At the HSE level, Mo substituting for Ta in tantalum pentoxide (Cmmm) (12.5% Mo substitution) (remark: doubtful: the cells may differ in a second way, such as a distortion that only some of them made, so their differences needn't come from the stated change) shows a computed widest gap in the density of states around EF of 2.180 eV and a computed ε(lowest unoccupied) − ε(highest occupied) of 2.180 eV. When undoped Ta2O5 (phase not stated) is measured, the band gap is 4.0 eV. At the r2SCAN+rVV10 level, Cd substituting for Ca in calcium scandate (Cmcm) (1-in-6 replacement) shows a computed widest gap in the density of states around EF of 3.365 eV and a computed ε(lowest unoccupied) − ε(highest occupied) of 3.365 eV. According to HSE, Sn substituting for Mg in magnesium cyanamide (R-3m) (1-in-8 replacement) has a computed widest gap in the density of states around EF of 3.025 eV and a computed ε(lowest unoccupied) − ε(highest occupied) of 3.025 eV. According to HSE, zinc metavanadate (Amm2) has a computed widest gap in the density of states around EF of 3.304 eV and a computed ε(lowest unoccupied) − ε(highest occupied) of 3.304 eV. Experimentally, ZnV2O6 (C2/m) has a band gap of 2.09 eV (powder, diffuse reflectance). According to r²SCAN, a neutral Al vacancy (site 1 of 2) in ordered Sc0.4Al0.6N (Imm2) (50-atom supercell) has a computed widest gap in the density of states around EF of 1.187 eV and a computed ε(lowest unoccupied) − ε(highest occupied) of 0.935 eV. At the HSE level, Ag substituting for Cu in stannite-type Cu2ZnSiTe4 (1-in-8 replacement) shows a computed widest gap in the density of states around EF of 1.113 eV and a computed ε(lowest unoccupied) − ε(highest occupied) of 1.113 eV. In experiments on undoped Cu2ZnSiTe4 (stannite, I-42m), the band gap is 1.47 eV (300 K, direct). According to HSE, orthorhombic AgCNS has a computed widest gap in the density of states around EF of 3.416 eV and a computed ε(lowest unoccupied) − ε(highest occupied) of 3.416 eV. In experiments on AgCNS (C2/c), the band gap is 3.4 eV (powder, nanostructure, diffuse reflectance). According to LDA, a neutral Se vacancy (site 3 of 4) in SnGeSe4 (Pc) (36-atom cell) has a computed widest gap in the density of states around EF of 1.227 eV and a computed ε(lowest unoccupied) − ε(highest occupied) of 1.227 eV. According to r2SCAN+rVV10, SnSi5C6 (Pmm2) has a computed widest gap in the density of states around EF of 1.129 eV and a computed ε(lowest unoccupied) − ε(highest occupied) of 1.129 eV. At the r2SCAN+D4 level, a neutral In-on-P antisite defect (site 4 of 7) in InGa6P7 (R3m) (42-atom supercell) (remark: doubtful: the moment doesn't fit the electron count, so bands are partly filled on this k-mesh) shows a computed widest gap in the density of states around EF of 0.439 eV and a computed ε(lowest unoccupied) − ε(highest occupied) of 0.000 eV. According to r2SCAN+D3(BJ), a neutral Sb-on-S antisite in SbSBr (Pnma) (24-atom cell) has a computed widest gap in the density of states around EF of 1.181 eV and a computed ε(lowest unoccupied) − ε(highest occupied) of 0.000 eV. Measurements on undoped SbSBr (Pnma) find an optical gap of 2.2 eV (approximate, light absorption). According to HSE06+D3(BJ), As substituting for Te (site 2 of 2) in ordered MoS0.5SeTe0.5 (Cm) (1-in-4 replacement) (remark: doubtful) has a computed widest gap in the density of states around EF of 0.526 eV. At the HSE level, a neutral S-on-Hg antisite defect in Cd4Hg2S5Te (C222) (24-atom supercell) shows a computed widest gap in the density of states around EF of 1.577 eV and a computed ε(lowest unoccupied) − ε(highest occupied) of 1.577 eV. At the r²SCAN level, Mn substituting for B in chalcopyrite CuBS2 (1-in-8 replacement) shows a computed widest gap in the density of states around EF of 1.379 eV and a computed ε(lowest unoccupied) − ε(highest occupied) of 0.000 eV. In the lab, CuBS2 (I-42d) shows an optical gap of 3.61 eV (at an unstated temperature, by diffuse reflectance, on a powder). At the HSE level, a neutral Sc vacancy in ordered Sc0.25Ga0.5Al0.25N (P-4m2) (32-atom supercell) shows a computed widest gap in the density of states around EF of 1.459 eV, a computed ε(lowest unoccupied) − ε(highest occupied) of 0.000 eV, a M_tot per cell of 1 Bohr magnetons and a largest single-site spin moment (m_max) of 0.182 Bohr magnetons. According to HISS, N substituting for O (6-fold site) in A-type Y2O3 (P-3m1) (1 in 18) (remark: doubtful) has a computed widest gap in the density of states around EF of 3.075 eV. When undoped Y2O3 (cubic, Ia-3) is measured, the band gap is 5.6 eV. According to r2SCAN+D3(BJ)-ATM+SOC, Hg substituting for Zn (site 2 of 5) in Cd2Zn5Te7 (P1) (1 in 10) has a computed widest gap in the density of states around EF of 1.053 eV and a computed ε(lowest unoccupied) − ε(highest occupied) of 1.053 eV. According to HSE, Ca substituting for Mg in geikielite (magnesium titanate) (1-in-14 replacement) has a computed widest gap in the density of states around EF of 5.336 eV and a computed ε(lowest unoccupied) − ε(highest occupied) of 5.336 eV. In the lab, undoped MgTiO3 (geikielite, R-3) shows a band gap of 3.7 eV. At the LDA level, Rb2LiAsO4 (Cmc21) shows a computed widest gap in the density of states around EF of 3.647 eV and a computed ε(lowest unoccupied) − ε(highest occupied) of 3.647 eV. According to HSE, Pd substituting for Al in chalcopyrite CuAlS2 (I-42d) (1 in 8) (remark: doubtful: the run may have ended in a false, metastable or unconverged electronic or spin state) has a computed widest gap in the density of states around EF of 2.181 eV, a computed ε(lowest unoccupied) − ε(highest occupied) of 0.000 eV, a M_tot per cell of 1 Bohr magnetons and a largest single-site spin moment (m_max) of 0.428 Bohr magnetons. Experiment gives undoped CuAlS2 (chalcopyrite, I-42d) a band gap of 3.5 eV. According to HISS, a freestanding sheet of hafnium triselenide has a computed widest gap in the density of states around EF of 1.588 eV and a computed ε(lowest unoccupied) − ε(highest occupied) of 1.588 eV. At the r2SCAN+rVV10 level, scheelite-type lutetium orthovanadate shows a computed widest gap in the density of states around EF of 3.049 eV and a computed ε(lowest unoccupied) − ε(highest occupied) of 3.049 eV. When LuVO4 (I41/amd) is measured, the band gap is 3.79 eV (normal-incidence reflectance maximum). According to LDA, As substituting for S in Ag2MnGeS4 (I-4) (1-in-16 replacement) has a computed widest gap in the density of states around EF of 0.203 eV and a computed ε(lowest unoccupied) − ε(highest occupied) of 0.000 eV. According to LMBJ, PbSnSTe (P1) has a computed widest gap in the density of states around EF of 0.476 eV and a computed ε(lowest unoccupied) − ε(highest occupied) of 0.476 eV. According to SCAN+rVV10, S substituting for O (next to 1 W) in hexagonal tungsten trioxide (P63/mcm) (1-in-18 replacement) has a computed widest gap in the density of states around EF of 1.375 eV and a computed ε(lowest unoccupied) − ε(highest occupied) of 1.375 eV. As measured, undoped WO3 (P21/c) has a band gap of 2.7 eV (indirect). At the HSE level, Co substituting for Ru in Ta2RuNiSn2 (I-42d) (1-in-4 replacement) shows a computed widest gap in the density of states around EF of 0.588 eV and a computed ε(lowest unoccupied) − ε(highest occupied) of 0.000 eV. According to DD-r2SCANH, a neutral B self-interstitial in r-boron nitride (R3m) (50-atom supercell) (remark: doubtful) has a computed widest gap in the density of states around EF of 2.845 eV. Experimentally, undoped BN (3-layer polytype, R3m) has an optical gap of 5.95 eV (8 K, micro-photoluminescence). According to r²SCAN, a neutral Se vacancy (site 2 of 3) in ordered Cd0.8Hg0.2S0.4Se0.6 (P1) (30-atom supercell) has a computed widest gap in the density of states around EF of 1.300 eV and a computed ε(lowest unoccupied) − ε(highest occupied) of 1.300 eV. At the LDA level, Mo substituting for Ta in Li2TaBiO6 (R3) (1 in 7) shows a computed widest gap in the density of states around EF of 1.471 eV and a computed ε(lowest unoccupied) − ε(highest occupied) of 0.000 eV. At the DD-r2SCANH level, Te substituting for S (4-fold site) in Bi2OS2 (Cmme) (1 in 12) shows a computed widest gap in the density of states around EF of 1.141 eV and a computed ε(lowest unoccupied) − ε(highest occupied) of 1.141 eV. Measurements on Bi2OS2 (P4/nmm) find an optical gap of 0.99 eV (from a Tauc plot that assumes a direct transition, at an unstated temperature, by diffuse reflectance, on a powder). At the HSE level, Sr4Ta2PN5 (C2/c) (far pair) shows a computed widest gap in the density of states around EF of 2.858 eV, a computed ε(lowest unoccupied) − ε(highest occupied) of 2.858 eV and a pair interaction energy E_int (negative values indicate attraction) of -0.476 eV. At the r2SCAN+rVV10 level, Pb substituting for Ge in GeSb4S7 (P21/m) (1-in-4 replacement) shows a computed widest gap in the density of states around EF of 1.182 eV and a computed ε(lowest unoccupied) − ε(highest occupied) of 1.182 eV.